W$_3$Ni$_2$ [#71]; GGA-PBEsol; N(E) within ~0.2 eV of E$_F$: 0.704 states/eV per atom
Al$_3$SbAs$_2$O$_{12}$ [#5], using the Al$_3$As$_2$PO$_{12}$ cell parameters; PBE0@PBE; calculated minimum direct band gap: 5.882 eV
ordered Al$_{0.25}$Ga$_{0.75}$N [#215], using the Sc$_3$AlN$_4$ cell parameters; GGA-PBEsol; calculated VBM–CBM gap: 1.15 eV [measured: Al0.25Ga0.75N (alloy, amorphous): optical gap = 4.1 eV (film, from transmission cutoff near 300 nm, UV-visible transmission)]
VScBr$_6$ [#162], +2% [1$\bar{1}$00] uniaxial strain, lateral dimensions fixed; optB88-vdW; net magnetization: 0.25 Bohr magnetons per atom
RhIr [#25]; PET-OMat-S (machine-learned potential); E − E(Pmmm ordering): -11.27 meV atom⁻¹
Ba2SrHf3O9 [P4/mmm]; GGA-PBE (remark: doubtful); c lattice constant: 12.54 Å
ordered Mg$_{0.25}$Cd$_{0.375}$Zn$_{0.375}$O [#156], -1.2% biaxial strain parallel to (11$\bar{2}$0); GGA-PBEsol (remark: doubtful: the gap is so narrow that the bands may be inverted); electron effective mass m*: 0.13 m_e
tin(II) sulfide, two-dimensional crystal; HSE06@PBE; EA: 2.99 eV
calcium cyanamide [#166], -1.2% strain applied along the [11$\bar{2}$0] axis; GGA-PBE (remark: without LO-TO splitting); top zone-centre optical mode: 2053 1/cm [measured: unstrained CaCN2 (R-3m): highest zone-centre phonon = 2031 cm⁻¹ (powder, IR absorption)]
TaNbO5 [P21/m], +2.4% uniaxial strain along [010], other dimensions held; GGA-PBE (remark: doubtful); m$_h$* (harmonic average over directions): 2.311 m_e
MgZnCl4 [P2/m]; PBE+D3(BJ); calculated minimum direct band gap: 4.271 eV
Cu4In3Sn [Pmm2], +1.2% uniaxial strain along [001]; MACE-MPA-0 (machine-learned potential); E$_{strained}$ − E$_{unstrained}$: 0.500 meV atom⁻¹; uniaxial stress σ (positive in tension): 0.719 GPa
Pt$_7$IrSi$_8$ [#6], -1.5% biaxial strain parallel to (100); r²SCAN; N(E) within ~0.4 eV of E$_F$: 0.220 states/eV per atom; E$_{strained}$ − E$_{unstrained}$: 7.430 meV atom⁻¹; average in-plane normal stress (+ tensile, − compressive): -5.422 GPa
Zr4CN3 [Pm-3m], +2.4% biaxial strain in the (001) plane, other dimensions held; r2SCAN+D3(BJ)-ATM+SOC; N(E) within ~0.2 eV of E$_F$: 0.292 states/eV per atom
CrMoN2 [R-3m]; optB88-vdW (remark: not the ground state); calculated VBM–CBM gap: 0.00 eV
Al3B5N8 [Amm2], at 2 GPa; PBEsol+D3(BJ) (remark: doubtful); m$_h$* (harmonic average over directions): 1.125 m_e
NiTiSb [#216]; GGA-PBEsol; bulk modulus K: 143 GPa
ordered SnS$_{1.25}$Se$_{0.75}$ [#156], ε$_{biax}$ = +3% in the (0001) plane, all other strains zero; LDA; m$_h$* (harmonic average over directions): 0.658 m_e; E$_{strained}$ − E$_{unstrained}$: 19.49 meV atom⁻¹; average in-plane normal stress (+ tensile, − compressive): 4.254 GPa
platinum(IV) sulfide [#164], +2% biaxial strain parallel to (0001); PET-MAD-S 1.6+D3(BJ) (machine-learned potential) (remark: doubtful: it relaxed to a cell whose proportions differ from the given one's by over 8%); E$_{strained}$ − E$_{unstrained}$: 8.437 meV atom⁻¹; average in-plane normal stress (+ tensile, − compressive): 3.711 GPa
Li3N [P6/mmm], +1% uniaxial strain along [0001], other dimensions held; HSE06@PBE; calculated VBM–CBM gap: 2.03 eV [measured: unstrained Li3N (P6/mmm): band gap = 2.2 eV (300 K)]
boron nitride [#42], -2.4% biaxial strain parallel to (010); optB88-vdW; lowest Γ-point phonon frequency excluding acoustic modes (imaginary reported as negative): 695.4 1/cm
Pd$_3$Ge$_2$ [#187]; GGA-PBE; N(E) within ~0.2 eV of E$_F$: 0.498 states/eV per atom
Y$_2$Ge$_2$O$_5$ [#164]; GGA-PBE (remark: doubtful: it includes the strain energy of another functional's geometry); formation energy: -2.11 eV per atom
ordered Zr$_{0.5}$Ti$_{0.5}$TaSi$_2$ [#25], -0.75% strain applied along the [010] axis; GGA-PBE; N(E) within ~0.2 eV of E$_F$: 0.527 states/eV per atom; E$_{strained}$ − E$_{unstrained}$: 0.357 meV atom⁻¹; uniaxial stress σ (positive in tension): -0.944 GPa
TaRuN2 [P-3m1]; GGA-PBE; N(E) within ~0.4 eV of E$_F$: 0.595 states/eV per atom; Voigt–Reuss–Hill shear modulus: 125.4 GPa; Hill-averaged Young's modulus: 330.8 GPa; elastic stiffness constant C$_{11}$: 420.1 GPa; elastic stiffness constant C$_{12}$: 222.8 GPa; elastic stiffness constant C$_{13}$: 219.3 GPa
SnSi7 [P3m1]; GFN1-xTB (tight binding); cell volume per atom: 23.1 Å³ per atom
AlBAs$_2$ [#115]; GGA-PBEsol; cell volume per atom: 18.0 Å³ per atom
zinc-blende cadmium selenide; GW (G₀W₀@PBE); calculated VBM–CBM gap: 1.27 eV [measured: band gap = 1.7 eV (zincblende, 300 K)]
ordered Ge$_{2.5}$Si$_{0.5}$N$_4$ [#82]; MACE-MPA-0+D3(BJ) (machine-learned potential); formation energy: -0.31 eV per atom
Ru [Fm-3m]; PET-OMAD-S (machine-learned potential); bulk modulus K: 327 GPa [measured: Ru (P63/mmc): bulk modulus = 320.8 GPa (298 K, isothermal)]
TaCoC$_2$ [#62]; GGA-PBE; cell volume per atom: 10.0 Å³ per atom
fresnoite (TiBa$_2$Si$_2$O$_8$), +4.5% biaxial strain parallel to (001); rigid-ion Morse (force field); E$_{strained}$ − E$_{unstrained}$: 37.98 meV atom⁻¹; average in-plane normal stress (+ tensile, − compressive): 8.634 GPa